beta-Ag2Te: calculated and measured properties

Density. Measurements give 8.5 g/cm³ (hessite), 8.4 g/cm³ (hessite) and 8.405 g/cm³ (hessite, III, monoclinic, 298 K, X-ray density). Calculations give 8.1 g/cm³ with PBE, 8.242 g/cm³ with r2SCAN, 8.23 g/cm³ with r2SCANh, 8.71 g/cm³ with PBEsol, 8.13 g/cm³ with HSE06 and 8.24 g/cm³ with r2SCAN+rVV10.

Cohesive energy. Experiment gives 2.82 eV per atom (heats of formation). Calculations give 2.76 eV/atom with r2SCAN, 2.55 eV/atom with PBE and 3.03 eV/atom with r2SCAN+rVV10.

Formation energy. In the lab it is -37.3 kJ/mol, or -0.129 eV per atom (formation enthalpy) and -36 kJ/mol, or -0.124 eV/atom (formation enthalpy, 298.15 K). Calculations give -0.172 eV/atom with PBE0, -0.088 eV/atom with r2SCAN, corrected for spin-orbit coupling, -0.058 eV/atom with PBE, -0.075 eV/atom with r2SCAN+rVV10, corrected for spin-orbit coupling, -0.091 eV/atom with r2SCAN+D4, -0.094 eV/atom with r2SCAN, -0.152 eV/atom with HSE06, corrected for spin-orbit coupling, -0.062 eV/atom with SevenNet-l3i5 (machine-learned potential), -0.156 eV/atom with HSE06, -0.177 eV/atom with B3LYP, -0.014 eV/atom with LDA, -0.065 eV/atom with RPBE, -0.037 eV/atom with PBEsol and -0.02 eV/atom with revPBE+D3.

Debye temperature. Experiment gives 150 K (α, monoclinic, 80 K). Calculations give 174 K with PBEsol, 164 K with PET-OMAD-S (machine-learned potential), 137.8 K with SevenNet-0 (machine-learned potential), 181.3 K with LDA and 162 K with r2SCAN.

Volume. In the lab it is 22.58 Å³/atom (295 K, diffraction), 22.56 Å³/atom (297 K, diffraction) and 22.61 Å³/atom (diffraction). Calculations give 22.01 Å³/atom with PET-OMat-S+D3(BJ) (machine-learned potential), 22.41 Å³/atom with r2SCAN+D3, 21.03 Å³/atom with LDA, 23.19 Å³/atom with r2SCAN0, 24.32 Å³/atom with revPBE, 22.62 Å³/atom with r2SCAN+D4, 23.31 Å³/atom with PBE0, 23.54 Å³/atom with MACE-MPA-0 (machine-learned potential), 21.89 Å³/atom with PET-OMAD-S (machine-learned potential), 23.36 Å³/atom with HSE06, 21.51 Å³/atom with revPBE+D3, 23.05 Å³/atom with r2SCAN, 21.82 Å³/atom with PBEsol and 23.45 Å³/atom with PBE.